Calculated properties

compound & space group & functional & result & observed \\
\hline
ZrNiSi$_2$ & Cmcm, no. 63 & r²SCAN, quasi-harmonic to first order & r2SCAN-calculated average linear thermal expansivity at T = 300 K 8.4 ppm/K; average linear thermal expansion coefficient from 300 to 1000 K calculated with r2SCAN 9.3 ppm/K; thermodynamic Gruneisen parameter γ$_{th}$ at T = 300 K from the r2SCAN meta-GGA 1.68; constant-volume thermal pressure coefficient at 300 K from the r2SCAN functional 4.15 MPa/K & - \\
TiV$_2$C$_2$ & R$\bar{3}$m, no. 166 & r²SCAN, quasi-harmonic to first order & r2SCAN-calculated average linear thermal expansivity at T = 300 K 5.4 ppm/K; average linear thermal expansion coefficient from 300 to 1000 K calculated with r2SCAN 6.9 ppm/K; thermodynamic Gruneisen parameter γ$_{th}$ at T = 300 K from the r2SCAN meta-GGA 1.34; constant-volume thermal pressure coefficient at 300 K from the r2SCAN functional 3.72 MPa/K & - \\
K2EuWO4(PO4) & Ibca & r²SCAN, quasi-harmonic to first order & r2SCAN-calculated average linear thermal expansivity at T = 300 K 11.8 ppm/K; average linear thermal expansion coefficient from 300 to 1000 K calculated with r2SCAN 13.0 ppm/K; thermodynamic Gruneisen parameter γ$_{th}$ at T = 300 K from the r2SCAN meta-GGA 0.96; constant-volume thermal pressure coefficient at 300 K from the r2SCAN functional 1.80 MPa/K & - \\
perovskite gadolinium scandate & - & r²SCAN, quasi-harmonic to first order & r2SCAN-calculated average linear thermal expansivity at T = 300 K 7.6 ppm/K; average linear thermal expansion coefficient from 300 to 1000 K calculated with r2SCAN 8.9 ppm/K; thermodynamic Gruneisen parameter γ$_{th}$ at T = 300 K from the r2SCAN meta-GGA 1.49; constant-volume thermal pressure coefficient at 300 K from the r2SCAN functional 3.92 MPa/K & linear thermal expansion coefficient = 10.9 10⁻⁶/K (orthorhombic perovskite, single crystal) \\
HfSiO4 & I41/amd & r²SCAN, quasi-harmonic to first order & r2SCAN-calculated average linear thermal expansivity at T = 300 K 2.8 ppm/K; average linear thermal expansion coefficient from 300 to 1000 K calculated with r2SCAN 3.9 ppm/K; thermodynamic Gruneisen parameter γ$_{th}$ at T = 300 K from the r2SCAN meta-GGA 0.76; constant-volume thermal pressure coefficient at 300 K from the r2SCAN functional 1.93 MPa/K & linear thermal expansion coefficient = 2.77 10⁻⁶/K (polycrystal, 298 K, high-temperature XRD) \\
ScTi$_3$N$_4$ & Cmmm, no. 65 & r²SCAN, quasi-harmonic to first order & r2SCAN-calculated average linear thermal expansivity at T = 300 K 7.3 ppm/K; average linear thermal expansion coefficient from 300 to 1000 K calculated with r2SCAN 8.9 ppm/K; thermodynamic Gruneisen parameter γ$_{th}$ at T = 300 K from the r2SCAN meta-GGA 1.86; constant-volume thermal pressure coefficient at 300 K from the r2SCAN functional 5.82 MPa/K & - \\
Y$_3$HfN$_4$ & Cmmm, no. 65 & r²SCAN, quasi-harmonic to first order & r2SCAN-calculated average linear thermal expansivity at T = 300 K 7.8 ppm/K; average linear thermal expansion coefficient from 300 to 1000 K calculated with r2SCAN 8.9 ppm/K; thermodynamic Gruneisen parameter γ$_{th}$ at T = 300 K from the r2SCAN meta-GGA 1.82; constant-volume thermal pressure coefficient at 300 K from the r2SCAN functional 4.50 MPa/K & - \\
CaYBiSe$_4$ & P2/m, no. 10 & r²SCAN, quasi-harmonic to first order & r2SCAN-calculated average linear thermal expansivity at T = 300 K 12.1 ppm/K; average linear thermal expansion coefficient from 300 to 1000 K calculated with r2SCAN 12.5 ppm/K; thermodynamic Gruneisen parameter γ$_{th}$ at T = 300 K from the r2SCAN meta-GGA 1.10; constant-volume thermal pressure coefficient at 300 K from the r2SCAN functional 1.51 MPa/K & - \\
MgTi$_4$N$_5$ & Immm, no. 71 & r²SCAN+rVV10, quasi-harmonic to first order & r2SCAN-calculated average linear thermal expansivity at T = 300 K 7.5 ppm/K; average linear thermal expansion coefficient from 300 to 1000 K calculated with r2SCAN 9.3 ppm/K; thermodynamic Gruneisen parameter γ$_{th}$ at T = 300 K from the r2SCAN meta-GGA 1.86; constant-volume thermal pressure coefficient at 300 K from the r2SCAN functional 5.97 MPa/K & - \\
Ti3SiN & Cmcm & r²SCAN, quasi-harmonic to first order & r2SCAN-calculated average linear thermal expansivity at T = 300 K 7.1 ppm/K; average linear thermal expansion coefficient from 300 to 1000 K calculated with r2SCAN 8.4 ppm/K; thermodynamic Gruneisen parameter γ$_{th}$ at T = 300 K from the r2SCAN meta-GGA 1.50; constant-volume thermal pressure coefficient at 300 K from the r2SCAN functional 3.89 MPa/K & - \\
warwickite MgGaO(BO$_3$) & - & r²SCAN, quasi-harmonic to first order & r2SCAN-calculated average linear thermal expansivity at T = 300 K 8.8 ppm/K; average linear thermal expansion coefficient from 300 to 1000 K calculated with r2SCAN 10.6 ppm/K; thermodynamic Gruneisen parameter γ$_{th}$ at T = 300 K from the r2SCAN meta-GGA 1.43; constant-volume thermal pressure coefficient at 300 K from the r2SCAN functional 4.09 MPa/K; axial thermal expansivity along a at T = 300 K from r²SCAN 9.4 ppm/K; α$_b$ (300 K, r2SCAN) 14.0 ppm/K & - \\